First-principles data

NbLiNa2O4 [P-6m2, #187]
functional: revPBE
remark: without LO-TO splitting
highest optical phonon frequency at Γ: 750 1/cm

L12 Ni3Ge, at 8 GPa
functional: GGA-PBE
remark: without LO-TO splitting
highest optical phonon frequency at Γ: 304 1/cm

tantalum(V) nitride (Ta3N5) [Imm2, #44]
functional: GGA-PBEsol
mean atomic volume: 11.4 Å³ per atom
experiment: Ta3N5 (Cmcm): volume = 12.73 Å³/atom (diffraction)

AgReS4 [I41/amd]
functional: SCAN
mean atomic volume: 25.5 Å³ per atom

Zr2HfN3 [Cm, #8]
functional: r²SCAN
mean atomic volume: 11.9 Å³ per atom

Be2CaCS [P3m1, #156], +3.6% biaxial strain in the (0001) plane, other dimensions held
functional: GGA-PBE
remark: without LO-TO splitting
highest optical phonon frequency at Γ: 833 1/cm

1T-SnSe2 [P-3m1], +2% biaxial strain in the (0001) plane, other dimensions held
functional: MACE-MPA-0+D3(BJ) (machine-learned potential)
energy relative to the unstrained structure: 7.527 meV atom⁻¹
mean in-plane stress σ_∥ (positive = tensile): 2.233 GPa

NbTiO4 [I-4m2, #119]
functional: HSEsol
magnetization M: 0.15 μ_B/atom